Calculations on rhombohedral UTlNa₂Cl₆ (R3) with r2SCAN+U yield a volume of 29.5 Å³ per atom.
With r²SCAN, we obtain for K2IrTa3O12 (R-3m) a volume of 15.5 Å³ per atom.
Calculations on cubic Zr₄GaS₈ (F4̄3m) with r²SCAN yield a volume of 22.1 Å³ per atom.
Calculations on tetragonal Y₅SiSe₄ (I4/m) with r²SCAN yield a volume of 24.2 Å³ per atom.
Calculations on rhombohedral Sr₃VB₃O₉ (R3̄) with r2SCAN+U yield a volume of 11.8 Å³ per atom.
Calculations on tetragonal Ir₅W₄V (P4/mmm) with r²SCAN yield a volume of 14.7 Å³ per atom.
Calculations on tetragonal In₂AgTi (P4/mmm) with r²SCAN yield a volume of 19.4 Å³ per atom.
With r2SCAN+rVV10, we obtain for monoclinic C₉H₁₅GdO₁₂ (Cc) a volume of 8.2 Å³ per atom.
With r²SCAN, we obtain for monoclinic Cu₇RaK₃S₆ (C2/m) a volume of 21.7 Å³ per atom.
Calculations on CaCO3·H2O (P31) with r2SCAN+rVV10 yield a volume of 9.8 Å³ per atom. In the lab, CaCO3·H2O (P31) shows a volume of 10.14 Å³/atom (diffraction).
Calculations on orthorhombic Al₈Ag₃Ba₃ (Immm) with r²SCAN yield a volume of 24.7 Å³ per atom.
Calculations on Fe4AgAl5 (P4/mmm) with r²SCAN yield a volume of 13.0 Å³ per atom.
With r²SCAN, we obtain for orthorhombic In₂Rh₃Mn (Cmmm) a volume of 15.7 Å³ per atom.
With r²SCAN, we obtain for monoclinic Zn₂Cs₂Si₈O₁₉ (C2) a volume of 14.1 Å³ per atom.
Calculations on ZnNiMnF6 (P-31c) with r2SCAN+U yield a volume of 11.8 Å³ per atom.
With r²SCAN, we obtain for tetragonal CuCoTi₄ (P4/mmm) a volume of 14.8 Å³ per atom.